Computed values

We ran PET-OMat-S (machine-learned potential) on Ge1 Pd1 Pt1 Si1 (P21/m, no. 11) (-1% (001) biaxial strain) and found that its strain energy Es is 1.911 meV/atom and its average in-plane normal stress (+ tensile, − compressive) is -1.898 GPa.
We ran SevenNet-0 (machine-learned potential) on scheelite-type KO4I and found that its mean atomic volume is 18.7 Å³/atom. Experiment gives it a volume of 17.49 Å³/atom (diffraction).
When N8 Nb5 Ti3 (P2/m, no. 10) (-1% uniaxial strain parallel to [010]) is calculated with optB88-vdW (remark: doubtful: the average over energy may be far from the value at the Fermi level itself, and can even change the other way), the density of states within about 0.4 eV of the Fermi energy is 0.448 states/eV per atom.
We ran rev-vdW-DF2 on Ge1 P2 Pb1 (R3m, no. 160) and found that its calculated density is 5.113 g/cm³, its average nearest-neighbour interatomic distance is 2.426 Å, its length of lattice vector a is 3.844 Å, its c-axis length is 26.02 Å and its first-shell ⟨d⟩ at the P site is 2.404 Å.
We ran GGA-PBEsol on Li4 O10 Si2 Ti1 Zr1 (P4mm, no. 99) (+2.4% (001) biaxial strain) and found that its harmonic mean of the directional hole effective masses is 1.488 m₀, its strain energy Es is 7.002 meV/atom and its average in-plane normal stress (+ tensile, − compressive) is 4.491 GPa.
When K1 Ni1 O3 Rb2 (P21/c, no. 14) is calculated with PBE+U, the length of lattice vector a is 7.504 Å, the unit-cell edge length b is 6.861 Å, the c-axis length is 10.82 Å and the ∠(a, c) of the conventional cell is 95.00 deg.
When B1 Ge2 Sc2 (I4/mmm, no. 139) is calculated with GGA-PBE, the density of states within about 0.2 eV of the Fermi energy is 0.572 states/eV per atom, the direction-averaged Drude plasma frequency is 3.795 eV, the basal-plane Drude plasma energy ħω_p is 3.023 eV, the ωp ∥ c is 4.993 eV, the ρ × λ (directional average) is 15.99 10⁻¹⁶ Ω m² and the resistivity–mean free path product in the basal plane is 21.43 10⁻¹⁶ Ω m².
We ran MS2 on C5 Mo2 Nb1 W2 (R-3m, no. 166) (at 10 gigapascals) and found that its density of states within about 0.2 eV of the Fermi energy is 0.506 states/eV per atom.
When stannite-type Cu2HgSnSe4 is calculated with GGA-PBEsol, the calculated density is 6.521 g/cm³, the average nearest-neighbour interatomic distance is 2.455 Å, the length of lattice vector a is 5.829 Å, the c-axis length is 11.43 Å and the average Hg-site bond length (4 nearest neighbors) is 2.668 Å. Measurements on Cu2HgSnSe4 (I-42m) find a density of 6.47 g/cm³ (tetragonal, experimental density) and a = 5.818 Å (tetragonal).
We ran GGA-PBE on In3 O6 Sc1 (P-3m1, no. 164) and found that its Hill-averaged shear modulus GH is 49.91 GPa, its Hill Young's modulus EH is 134.4 GPa, its elastic constant C11 is 229.0 GPa, its elastic constant C12 is 155.1 GPa and its elastic constant C13 is 92.26 GPa.
When Cd2SSe (P-4m2) is calculated with GGA-PBE (remark: doubtful), the average electronic part of the relative permittivity is 7.319 and the orientationally averaged refractive index in the long-wavelength limit is 2.705. As measured, Cd2SSe (alloy, P63mc) has a refractive index of 2.35 (film, transmission).
We ran GGA-PBEsol on ordered In0.75Al0.25N (C2/m, no. 12) and found that its minimum first-shell coordination distance d_min of Al is 2.061 Å and its distance from aluminum to the furthest atom in its first coordination sphere is 2.276 Å.